{"compound": "tetragonal FeCo₈", "space_group": "I4/mmm, #139", "method": "EAM (force field)", "remark": "without LO-TO splitting", "highest phonon wavenumber at q = 0 (without LO–TO splitting) [cm⁻¹]": 269}
{"compound": "Nb2VPd12", "space_group": "I4/m", "method": "r²SCAN", "theoretical density [g/cm3]": 11.15, "⟨dNN⟩ [Å]": 2.730, "lattice constant a [Å]": 6.257, "unit-cell edge length c [Å]": 11.52, "mean Nb-site bond distance (CN = 12) [Å]": 2.770}
{"compound": "orthorhombic iron disilicide (FeSi₂)", "space_group": "Cmce, #64", "system": "-3% (010) biaxial strain", "method": "DFT-LDA", "calculated lowest direct band-gap energy E_dir [eV]": 0.895, "measured": "unstrained FeSi2 (β, Cmce): smallest direct gap = 0.89 eV (85 K, optical measurements)"}
{"compound": "hexagonal Na₃Ba₃Sb₂Bi", "space_group": "P-62m, #189", "system": "under +1.2% shear between [11-20] and [0001]", "method": "DD-r²SCANH", "calculated lowest direct band-gap energy E_dir [eV]": 1.496}
{"compound": "trigonal Cr₄HfSe₈", "space_group": "P-3m1, #164", "method": "DFT-LDA", "electronic density of states near the Fermi level (within about 0.4 eV) [states/eV per atom]": 0.506, "spin polarization P close to the Fermi level [%]": 43.78, "largest on-site spin moment [Bohr magnetons]": 2.632}
{"compound": "tetragonal Hf₈Pt", "space_group": "I4/mmm, #139", "method": "GGA-PBEsol", "ΔEf [eV/atom]": -0.14}
{"compound": "tetragonal CeCu₂Si₂", "space_group": "I4/mmm, #139", "method": "MS2", "electronic density of states near the Fermi level (within about 0.2 eV) [states/eV per atom]": 1.053}
{"compound": "cubic NbRuCoGa", "space_group": "F-43m, #216", "method": "GGA-PBEsol", "Debye temperature ΘD from the average sound velocity [K]": 360.4}
{"compound": "Ta5B6", "space_group": "Cmmm", "method": "GGA-PBEsol", "calculated energy band gap [eV]": 0.00}
{"compound": "orthorhombic SrIr₂B₂", "space_group": "Fddd, #70", "system": "+4.5% biaxial (001) strain at constant perpendicular cell length", "method": "OFR2", "electronic density of states near the Fermi level (within about 0.2 eV) [states/eV per atom]": 0.217}
{"compound": "tetragonal CuAuInAlTe₄", "space_group": "I-4, #82", "system": "-0.8% (110) biaxial strain", "method": "HSE", "calculated energy band gap [eV]": 0.77}
{"compound": "hexagonal Zr₃S", "space_group": "P6₃22, #182", "method": "SevenNet-0 (machine-learned potential)", "remark": "doubtful: it relaxed to a cell whose proportions differ from the given one's by over 8%", "cell volume per atom [A^3/atom]": 22.0}
{"compound": "tetragonal KAgC₂", "space_group": "P4₂/mmc, #131", "method": "r²SCAN", "median optical transition energy [eV]": 5.715}
{"compound": "β-gallium sesquioxide", "method": "DFT-LDA", "cell volume per atom [A^3/atom]": 10.4, "measured": "volume = 10.44 Å³/atom (273 K, diffraction)"}
{"compound": "ScInTa2O8", "space_group": "P2", "method": "r²SCAN", "theoretical density [g/cm3]": 7.524, "⟨dNN⟩ [Å]": 1.961, "lattice constant a [Å]": 4.836, "b-axis lattice constant [Å]": 5.757, "unit-cell edge length c [Å]": 5.151, "angle β between the conventional lattice vectors a and c [degrees]": 91.32}
{"compound": "monoclinic Zn₂Si₂Bi₃Sb", "space_group": "C2, #5", "method": "r²SCAN", "modulus of rigidity (Hill average) [GPa]": 26.59, "VRH-averaged elastic modulus E [GPa]": 67.44, "ν (Hill average)": 0.268, "polycrystalline longitudinal sound velocity [km/s]": 3.579, "transverse wave speed cT in a polycrystalline solid [km/s]": 2.015, "Debye temperature ΘD from the average sound velocity [K]": 215.6}
{"compound": "tetragonal Ta₄RhIn", "space_group": "I422, #97", "method": "MACE-MPA-0 (machine-learned potential)", "cell volume per atom [A^3/atom]": 18.2}
{"compound": "tetragonal LiNbPt₂", "space_group": "P4/mmm, #123", "system": "-1% (001) biaxial strain", "method": "HSE", "calculated energy band gap [eV]": 0.00}
{"compound": "trigonal Mg₂PbF₆", "space_group": "P-31m, #162", "method": "GGA-PBEsol", "bulk modulus K [GPa]": 72}
{"compound": "tetragonal Ti₅TaSb₂", "space_group": "P-4m2, #115", "method": "MACE-MPA-0 (machine-learned potential)", "modulus of rigidity (Hill average) [GPa]": 53.21, "VRH-averaged elastic modulus E [GPa]": 142.4, "C11 [GPa]": 240.2, "C12 [GPa]": 103.7, "C13 [GPa]": 93.46, "C33 [GPa]": 256.8}
{"compound": "monoclinic HfTi₂PtSe₈", "space_group": "P2/m, #10", "system": "under +3.6% shear between [100] and [010]", "method": "r²SCAN+rVV10", "electronic density of states near the Fermi level (within about 0.4 eV) [states/eV per atom]": 0.247, "strain energy Es [meV per atom]": 3.949, "shearing stress (τ) [GPa]": 1.503}
{"compound": "PbGeSi4N8", "space_group": "Pm", "method": "GGA-PBEsol", "calculated lowest direct band-gap energy E_dir [eV]": 1.638}
{"compound": "orthorhombic Fe₂PtNi₄", "space_group": "Imm2, #44", "method": "PET-OMat-S (machine-learned potential)", "bulk modulus K [GPa]": 114}
{"compound": "monoclinic ScGaAl₂N₄", "space_group": "C2/m, #12", "method": "GGA-PBEsol", "remark": "without LO-TO splitting", "highest phonon wavenumber at q = 0 (without LO–TO splitting) [cm⁻¹]": 702}
{"compound": "monoclinic MoIrCo", "space_group": "P2₁/m, #11", "method": "GGA-PBEsol", "bulk modulus K [GPa]": 319}
{"compound": "monoclinic MgZn₂Cl₆", "space_group": "C2/m, #12", "method": "r²SCAN+rVV10", "ΔEf [eV/atom]": -1.68}
{"compound": "HfTiAg", "space_group": "P4/nmm", "method": "MACE-MPA-0 (machine-learned potential)", "modulus of rigidity (Hill average) [GPa]": 48.82, "VRH-averaged elastic modulus E [GPa]": 129.3, "energy relative to the I4mm phase [meV per atom]": 59.58, "ν (Hill average)": 0.324, "polycrystalline longitudinal sound velocity [km/s]": 4.362, "transverse wave speed cT in a polycrystalline solid [km/s]": 2.225}
{"compound": "tetragonal Y₂RuZnC", "space_group": "P4/mmm, #123", "system": "+1% (100) biaxial strain", "method": "r²SCAN", "electronic density of states near the Fermi level (within about 0.2 eV) [states/eV per atom]": 0.271, "strain energy Es [meV per atom]": 4.010, "mean biaxial stress (tension positive) [GPa]": 3.285}
{"compound": "monoclinic Ga₄Sb₃PS₄", "space_group": "Cm, #8", "method": "GGA-PBEsol", "theoretical density [g/cm3]": 4.735, "⟨dNN⟩ [Å]": 2.378, "lattice constant a [Å]": 9.602, "b-axis lattice constant [Å]": 7.591, "unit-cell edge length c [Å]": 8.324, "angle β between the conventional lattice vectors a and c [degrees]": 111.8}
{"compound": "monoclinic C₆F₆", "space_group": "P2₁/c, #14", "method": "DD-RSH-CAM", "calculated lowest direct band-gap energy E_dir [eV]": 7.801}
{"compound": "Zr2V2C3", "space_group": "C2/m", "method": "PET-OMAD-S (machine-learned potential)", "modulus of rigidity (Hill average) [GPa]": 126.9, "VRH-averaged elastic modulus E [GPa]": 311.3, "ν (Hill average)": 0.226, "polycrystalline longitudinal sound velocity [km/s]": 7.572, "transverse wave speed cT in a polycrystalline solid [km/s]": 4.503, "Debye temperature ΘD from the average sound velocity [K]": 645.8}
{"compound": "beta-moly disilicide", "space_group": "P6₂22, #180", "method": "SevenNet-0 (machine-learned potential)", "cell volume per atom [A^3/atom]": 13.6, "measured": "MoSi2 (I4/mmm): volume = 13.42 Å³/atom (diffraction)"}